{"compound": "K2Ge2CS", "space_group": "P3m1", "system": "(11-20) surface, 7.0 Å film", "method": "PBE+D3(BJ)", "ionization potential [eV]": 1.66}
{"compound": "SnSi4C5", "space_group": "P3m1", "system": "neutral vacant Si site (Va_Si) (site 3 of 4), 30-site supercell", "method": "PBE", "remark": "doubtful: the moment doesn't fit the electron count, so bands are partly filled on this k-mesh", "total spin moment m_s of the cell [μ_B]": 1.5, "largest local magnetic moment (spin contribution) [μ_B]": 0.191}
{"compound": "GeSiO4", "space_group": "C222_1", "system": "(110) surface, film 5.0 angstroms in thickness", "method": "PBE0@PBE", "EA [eV]": 3.03}
{"compound": "In5GaTe3Se3", "system": "sheet", "method": "rSCAN", "remark": "doubtful: it includes the strain energy of another functional's geometry", "formation enthalpy [eV per atom]": -0.55}
{"compound": "Na2TaNbO6", "space_group": "Fm-3m", "method": "PBE", "average volume per atom [Å³ per atom]": 12.6}
{"compound": "CuInS2", "space_group": "P63/mmc", "system": "Zn substituting for In, 1 in 8", "method": "PBEsol", "cell length a [Å]": 3.829, "lattice constant c [Å]": 13.88, "⟨d⟩ from the doped site to its 6 NNs [Å]": 2.517, "per-atom volume change ΔV/V_0 [%]": -1.828}
{"compound": "sodium antimonate (NaSbO3)", "space_group": "Fd-3m", "system": "neutral Sb self-interstitial (Sb_i), 40-atom supercell, elemental reference states", "method": "RPBE", "remark": "doubtful: it includes the strain energy of another functional's geometry", "E_f [eV]": 3.41}
{"compound": "half-Heusler NbRuSb", "system": "(110) surface, film 8.7 angstroms in thickness", "method": "r²SCAN", "EA [eV]": 4.08}
{"compound": "SiHfO4", "space_group": "P4/nbm", "method": "PBE", "theoretical E_g^dir [eV]": 4.293}
{"compound": "beta-nickel monoaluminide", "system": "(110) surface, film 16.2 angstroms in thickness", "method": "optB86b-vdW", "work function [eV]": 4.91, "lab value": "work function = 4.8 eV (single crystal, (110) face)"}
{"compound": "antimony sulfide (Sb2S3)", "space_group": "C2/m", "system": "2D sheet, number of layers: 2", "method": "LDA", "ionization potential [eV]": 6.04}
{"compound": "Sn3Si5Ge8", "space_group": "P1", "system": "neutral vacant Ge site (Va_Ge) (site 5 of 8), 32-atom supercell, elemental reference states", "method": "PET-OMat-S (machine-learned potential)", "E_f [eV]": 2.21}
{"compound": "zinc-blende InAs", "space_group": "F-43m", "system": "neutral As vacancy, 32-atom cell", "method": "PBEsol", "average outward breathing displacement of the defect's nearest neighbours [Å]": -0.307, "max. displacement of host atoms [Å]": 0.307}
{"compound": "orthorhombic chromium monoboride", "system": "C substituting for B (C_B), 1 out of 12", "method": "PBE", "N(E) within ~0.4 eV of E_F [states/eV per atom]": 0.679}
{"compound": "barium orthostannate (Ba2SnO4)", "system": "(001)-cut slab, ≈13 Å thick, Ba → Pb substitution at the outermost Ba sites", "method": "LDA", "EA [eV]": 3.03}
{"compound": "Hf5NbC6", "space_group": "P-3m1", "system": "neutral vacant Hf site (Va_Hf) (site 3 of 3), 48-site supercell", "method": "r²SCAN", "average outward breathing displacement of the defect's nearest neighbours [Å]": 0.084, "max. displacement of host atoms [Å]": 0.097}